Simulation summary

## Cu4PtAg4 [I4/mmm]
DFT-r2SCAN results
volume per atom: 14.6 A^3/atom

## ordered LaYAl₁.₅Ga₀.₅ [P-4m2, No. 115]
DFT-PBEsol results
volume per atom: 24.3 A^3/atom

## Hf₂FeCo₄Ni₂ [C2, No. 5]
DFT-r2SCAN results
volume per atom: 12.8 A^3/atom

## Rb2HfF6 [P-3m1]
PET-MAD-S 1.6 (machine-learned potential) results
volume per atom: 17.0 A^3/atom
observed: volume 17.43 Å³/atom (diffraction)

## ordered TlOCl₀.₅Br₀.₅ [Pmm2, No. 25]
rVV10 results
volume per atom: 22.7 A^3/atom

## SrIn₅ [P6/mmm, No. 191]
PET-MAD-S 1.6 (machine-learned potential) results
volume per atom: 27.3 A^3/atom

## CaMg₅Se₆ [P31m, No. 157]
DFT-r2SCAN results
volume per atom: 27.5 A^3/atom

## Ti₂MoPd [Fm-3m, No. 225]
DFT-r2SCAN results
volume per atom: 15.4 A^3/atom

## LaPd₂ZnHg [F222, No. 22]
DFT-PBEsol results
volume per atom: 20.2 A^3/atom

## HfZrSn2S8 [C2/m]
PET-MAD-S 1.6+D3(BJ) (machine-learned potential) results
volume per atom: 23.1 A^3/atom

## HfCo2BGe [I4mm]
r²SCAN+rVV10 results
volume per atom: 11.9 A^3/atom

## Ga₃Al₂N₂Sb₂P [Cm, No. 8]
PET-OMat-S (machine-learned potential) results
volume per atom: 19.1 A^3/atom

## RbScS₂ [R-3m, No. 166]
r²SCAN+D3(BJ)-ATM results
volume per atom: 24.0 A^3/atom
observed: volume 23.98 Å³/atom (293 K, diffraction)

## ordered GaP₀.₆As₀.₄ [Imm2, No. 44]
DFT-HSE06 results
volume per atom: 21.4 A^3/atom

## CaSb [P6₃/mmc, No. 194]
GAM results
volume per atom: 34.4 A^3/atom

## TiTa [P4/nmm, No. 129]
SevenNet-l3i5 (machine-learned potential) results
volume per atom: 17.7 A^3/atom